DFT results

Task: estimate the PET-OMAD-S (machine-learned potential) result for AuCuAl2 in P2/m (remark: without LO-TO splitting).
Answer: highest optical phonon frequency at Γ 359 cm-1

Q: What does PBEsol give for ordered Ga0.25Al0.75N in P3m1?
A: The lowest optical-branch frequency at the BZ center (negative for an imaginary mode) is 129.7 cm-1, the orientation-averaged phonon thermal conductivity at 300 K is 147.2 W m-1 K-1, the phonon thermal conductivity perpendicular to the c-axis at 300 K is 181.6 W m-1 K-1, the c-axis κ_lat at 300 K is 78.58 W m-1 K-1 and the direction-averaged lattice contribution to the thermal conductivity at 300 K with every element isotopically pure is 152.8 W m-1 K-1.

Task: estimate the r2SCAN result for α-Sn (-1% axial strain in the [111] direction).
Answer: DOS within ~0.2 eV of E_F 0.030 states/eV per atom, ΔE vs. the undeformed cell 0.817 meV/atom and longitudinal stress in uniaxial tension (+) or compression (−) -0.730 GPa

Task: estimate the PBEsol result for RuC2 in Pmmn.
Answer: enthalpy of formation 0.51 eV atom⁻¹

Task: estimate the PBE result for Ru2RhAl3 in P-3m1.
Answer: excess enthalpy over a mechanical mixture of Pm-3m RuAl and Pm-3m RhAl -27.50 meV/atom

Q: What does PET-OMAD-S (machine-learned potential) give for K2PtBr4 in P4/mmm?
A: The elastic constant C44 is 5.87 GPa, the ν (Hill average) is 0.257, the aggregate compressional wave velocity V_P is 2.211 km/s, the transverse sound velocity v_t of the polycrystalline aggregate is 1.264 km/s and the Debye temperature Θ_D from the average sound velocity is 130.2 K.

In experiments on KNbO3 (P4mm) at ambient pressure, the volume is 12.98 Å³/atom (diffraction).
Task: estimate the r²SCAN+rVV10 result for rhombohedral KNbO3 in R3m (at 2 GPa).
Answer: mean atomic volume 12.7 Å³ per atom

As measured, ScNi2Ga (Fm-3m) has a = 6.025 Å (diffraction).
Task: estimate the PBEsol result for ScNi2Ga in Fm-3m.
Answer: lattice parameter a 5.963 Å, ρ 7.271 g/cm^3 and average nearest-neighbor distance ⟨d_NN⟩ 2.582 Å

Q: What does optB88-vdW give for Sc3AlN4 in I4/mmm (remark: doubtful)?
A: The effective mass of electrons is 0.23 m_e.

In the lab, ZnS (P63mc) shows a band gap of 3.91 eV (2H, 2 K, gap at Gamma).
Task: estimate the AM05 result for wurtzite ZnS in P63mc.
Answer: calculated E_g 2.25 eV

Q: What does PBEsol give for zinc-blende AlAs in F-43m (+1% uniaxial strain along [111], other dimensions held)?
A: The average nearest-neighbor distance ⟨d_NN⟩ is 2.463 Å, the shortest As–neighbor distance in the first coordination shell is 2.463 Å and the largest As–ligand distance in the first coordination shell is 2.472 Å.

Q: What does PBE give for ZnHgSeTe in R3m?
A: The mean atomic volume is 30.1 Å³ per atom.